First-principles data

W₄SSe₇ (space group P3m1), -3% [112̄0] uniaxial strain, lateral dimensions fixed by DFT (LDA) -> m_h* (harmonic average over directions) 1.030 m_0
orthorhombic dicobalt phosphide, -0.75% [001] uniaxial strain by DFT-PBEsol -> d_max from P to its first coordination shell 2.500 Å, average transverse strain 0.308 %
SnSiO4 (space group P63) by DFT-PBEsol -> average volume per atom 19.2 Å^3/atom
Sn₃HfO₈ (space group P2), same cell size and shape as HfTi₃O₈ by DFT-PBE -> mean nearest-neighbor separation 1.983 Å, mean distance between the tin site and the 6 closest atoms 2.032 Å
Pb₂CGe (space group P6₃mc) by DFT-PBE -> electronic density of states near the Fermi level (within about 0.2 eV) 0.406 states/eV per atom
Gd2Sn2O7 (space group Fd-3m), -4.5% biaxial strain in the (001) plane by PET-OMat-S (machine-learned potential) -> average volume per atom 12.7 Å^3/atom
TaCrC2 (space group P4/mmm) by DFT (r2SCAN) -> average volume per atom 10.4 Å^3/atom
Cd2SeTe (space group P3m1) by r2SCANh -> calculated band gap 1.16 eV
MoSeTe (space group R3m) by rev-vdW-DF2 -> C13 15.66 GPa, C33 45.27 GPa, C44 16.30 GPa, Voigt-Reuss-Hill Poisson ratio ν_VRH 0.227
rubidium hexafluoroplatinate(IV) (space group P3̄m1), [112̄0]–[11̄00] shear strain: +2.25% by PET-OMat-S (machine-learned potential) -> strain energy per atom 0.326 meV/atom, shear stress 0.267 GPa
NiMo₂TiSi₄ (space group Pm), -1% [100] uniaxial strain by DFT-PBE -> average volume per atom 13.8 Å^3/atom
Ca3ZrSn2O9 (space group Cmmm) by MACE-MPA-0 (machine-learned potential) -> E_form -2.57 eV/atom
TbCuIn (space group P-62m), -2.25% biaxial strain in the (0001) plane by DFT-PBEsol -> unit-cell edge length a 7.188 Å, c 4.059 Å, calculated density 9.253 g/cc, mean nearest-neighbor separation 2.805 Å, d_min(In–first shell) 2.715 Å, d_max from In to its first coordination shell 3.297 Å
Cd₈SSeTe₆ (space group Pmm2), -1% biaxial strain parallel to (100) by DFT-PBE -> average volume per atom 33.3 Å^3/atom
In2Ga3AlAs6 (space group P3m1) by SevenNet-0 (machine-learned potential) -> C44 15.96 GPa, Voigt-Reuss-Hill Poisson ratio ν_VRH 0.320, calculated Vickers hardness (empirical relation) 3.116 GPa, polycrystalline P-wave velocity 3.975 km/s, polycrystalline transverse sound velocity 2.045 km/s, Debye temperature from elastic wave velocities 231.1 K
SnHfS₄ (space group Cmmm) by DFT-PBE -> calculated density 5.025 g/cc, mean nearest-neighbor separation 2.525 Å, unit-cell edge length a 8.564 Å, unit-cell edge length b 8.715 Å, c 3.767 Å, mean distance between the sulfur site and the 3 closest atoms 2.563 Å
spinel sodium wolframate, +2.4% biaxial strain parallel to (001) by DFT-PBE -> CBM effective mass 0.57 m_0
ZnO (space group F-43m) by GW (G0W0 from PBE) -> calculated band gap 1.73 eV [experiment: band gap 3.27 eV (zinc blende)]
zinc tin trioxide (space group R32), under an applied pressure of 5 GPa by DFT (r2SCAN) -> CBM effective mass 0.23 m_0
AsAl3N4 (space group P-43m) by LAK -> electronic density of states near the Fermi level (within about 0.2 eV) 0.098 states/eV per atom
Ga₂TeSe (space group R3m), under an applied pressure of 1 GPa by MACE-MPA-0+D3(BJ) (machine-learned potential) (remark: without LO-TO splitting) -> ω_max(Γ) 273 1/cm
Ti₃VSi₄ (space group Pmmm), +1% biaxial strain parallel to (001) by MACE-MPA-0 (machine-learned potential) -> strain energy per atom 1.371 meV/atom, mean biaxial stress (tension positive) 1.535 GPa
rutile vanadium(IV) oxide (space group P4₂/mnm), +0.8% biaxial strain parallel to (100) by DFT-PBEsol -> average volume per atom 9.7 Å^3/atom [experiment: unstrained VO2 (P42/mnm): volume 9.77 Å³/atom (diffraction)]
tetragonal potassium metaniobate by PBE0@PBE -> calculated lowest direct bandgap 4.965 eV